PBE run on t-ZrO2, uniaxial strain ∥ [110]: -2.25% finished: average volume per atom = 11.3 Å^3/atom; vs measured: unstrained ZrO2 (P42/nmc): volume 11.13 Å³/atom (diffraction)
PBE run on orthorhombic HfV2O6 (C222), biaxially strained by -1% in the (100) plane finished: total magnetic moment per atom = 0.22 μB per atom
PBE run on WTa2Ge2Si4 (C2) finished: W-site bond length averaged over the 14 nearest neighbours = 2.876 Å
r2SCAN run on monoclinic Zr4VCr2N7 (C2/m) finished: density of states within about 0.4 eV of the Fermi energy = 0.289 states/eV per atom, spin polarization near EF = 19.28 %, maximum spin magnetic moment on a single atom = 2.514 μB
PBEsol run on cubic Rb2Te (Fm-3m), constrained to the Rb2Se lattice finished: lowest zone-center optical phonon frequency (negative if imaginary) = 91.60 1/cm
PET-OMat-S (machine-learned potential) run on orthorhombic VMnB (Fmmm) (remark: without LO-TO splitting) finished: highest Γ-point phonon frequency = 669 1/cm
revPBE run on Al2SeS, 2D sheet (remark: doubtful) finished: harmonic average of the effective mass of holes over crystal directions = 2.649 mₑ
AM05+U run on shandite (Ni3Pb2S2), biaxially strained by +2% in the (0001) plane finished: average volume per atom = 16.6 Å^3/atom; vs measured: unstrained Ni3Pb2S2 (R-3m): volume 17.51 Å³/atom (diffraction)
SevenNet-0 (machine-learned potential) run on ZrSSe, 2D sheet, biaxial in-plane strain ε = +2% finished: lowest zone-center optical phonon frequency (negative if imaginary) = 114.0 1/cm
GW (G0W0@PBE) run on tetragonal PbTiO3 (P4mm), +3% uniaxial strain along [110] finished: calculated bandgap = 3.67 eV
PET-OMat-S+D3(BJ) (machine-learned potential) run on WS2 (P63/mmc), +0.5% biaxial strain in the (0001) plane finished: average volume per atom = 17.8 Å^3/atom; vs measured: unstrained WS2 (P63/mmc): volume 17.68 Å³/atom (diffraction)
optB88-vdW run on rhombohedral AgCu2Al (R-3m) finished: average volume per atom = 14.2 Å^3/atom